Calculations on orthorhombic ZrTi3N4Cl4 [Cmm2, No. 35] with r²SCAN yield a mean electron effective mass of 0.52 electron masses. Calculations on orthorhombic HfZrTiN3 [Imm2, No. 44] (+1.5% strain applied along the [100] axis) with SevenNet-l3i5 (machine-learned potential) yield a volume of 11.3 Å³ per atom. With PBE+D3(BJ), we obtain for trigonal ZrTiS2Se2 [P3m1, No. 156] (-3% (0001) biaxial strain, out-of-plane dimension fixed) (remark: without LO-TO splitting) a highest zone-center phonon frequency of 368 cm⁻¹. Calculations on LiPO2 [R-3m] with MACE-MPA-0 (machine-learned potential) yield a shear modulus (Hill average) of 23.15 GPa, a Young's modulus (Hill average) of 63.04 GPa, an elastic constant C11 of 94.92 GPa, an elastic constant C12 of 43.83 GPa, an elastic constant C13 of 74.16 GPa and an elastic constant C33 of 172.3 GPa. Calculations on Mn2Co2N [Cmmm] with GGA-PBE yield a longest distance from N to its first shell of neighbours of 1.965 Å. With GGA-PBEsol, we obtain for antifluorite rubidium selenide a volume of 42.0 Å³ per atom. Measurements on Rb2Se (Fm-3m) find a volume of 42.97 Å³/atom (diffraction). With GGA-PBE, we obtain for gamma-Ge3N4 [Fd-3m] a calculated smallest direct gap of 1.907 eV. Calculations on tetragonal BaFe2PbO6 [P4/mmm, No. 123] with r²SCAN yield a net magnetic moment of 0.78 μB per atom. With MACE-MPA-0 (machine-learned potential), we obtain for tetragonal BaPbZr2O6 [I-42m, No. 121] (remark: without LO-TO splitting) a highest zone-center phonon frequency of 743 cm⁻¹. With SevenNet-0 (machine-learned potential), we obtain for NbRu [P4/mmm] (-1% uniaxial strain along [110]) an energy relative to the unstrained cell of 0.253 meV/atom and a uniaxial stress, positive in tension of -0.522 GPa. Calculations on orthorhombic HfTiSi2 [Pmc21, No. 26] with GGA-PBEsol yield a density of 7.479 g/cm³, a mean distance to the nearest neighbour of 2.517 Å, a lattice constant a of 3.690 Å, a lattice constant b of 5.097 Å, a lattice constant c of 6.669 Å and a mean distance from the Hf site to its 7 nearest neighbours of 2.680 Å. Calculations on WMn3Co4P4 [Pm] with GGA-PBEsol yield a net magnetic moment of 0.81 μB per atom. Calculations on monoclinic PtNiGeSi [Pm, No. 6] with PET-OMat-S (machine-learned potential) yield a volume of 14.5 Å³ per atom. Calculations on Ti2NBr [P-6m2] with PET-OMat-S (machine-learned potential) yield a lowest optical phonon at the zone centre (negative if imaginary) of 173.5 cm⁻¹. Calculations on hexagonal Ni2In [P63/mmc, No. 194] with GGA-PBE yield a formation energy of -0.03 eV per atom. With GGA-PBE, we obtain for rhombohedral KBiO2 [R-3m, No. 166] a volume of 18.0 Å³ per atom. Measurements on KBiO2 (C2/c) find a volume of 18.92 Å³/atom (diffraction). With MACE-MPA-0+D3(BJ) (machine-learned potential), we obtain for orthorhombic CsRbPt3S4 [Fmm2, No. 42] a volume of 24.2 Å³ per atom. With WC, we obtain for monoclinic ScInAlN3 [C2/m, No. 12] a mean electron effective mass of 0.72 electron masses. With PBE+D3(BJ), we obtain for VSnSe4 [P3m1] (on the lattice of VSnS4) a density of states within about 0.2 eV of the Fermi level of 0.363 states/eV per atom, a spin polarisation near the Fermi level of 35.61 % and a largest spin moment on one atom of 1.074 μB. Calculations on rhombohedral CuNiF3 [R-3c, No. 167] with PBE+U yield a largest spin moment on one atom of 1.830 μB. With PW91, we obtain for trigonal Cu2ScAlO4 [P-3m1, No. 164] a volume of 11.6 Å³ per atom. With GGA-PBEsol, we obtain for orthorhombic GeSn3O8 [Pmmm, No. 47] a density of 7.340 g/cm³, a mean distance to the nearest neighbour of 2.086 Å, a lattice constant a of 3.717 Å, a lattice constant b of 5.012 Å, a lattice constant c of 6.762 Å and a mean distance from the Ge site to its 8 nearest neighbours of 2.117 Å. Calculations on trigonal Ge2S3Se [P3m1, No. 156] with SevenNet-l3i5+D3(BJ) (machine-learned potential) yield a formation energy of -0.31 eV per atom. Calculations on a 2D sheet of InSbS3 (with the lattice vectors of InSbSe3) with GGA-PBEsol (remark: doubtful) yield an ionization potential of 5.85 eV.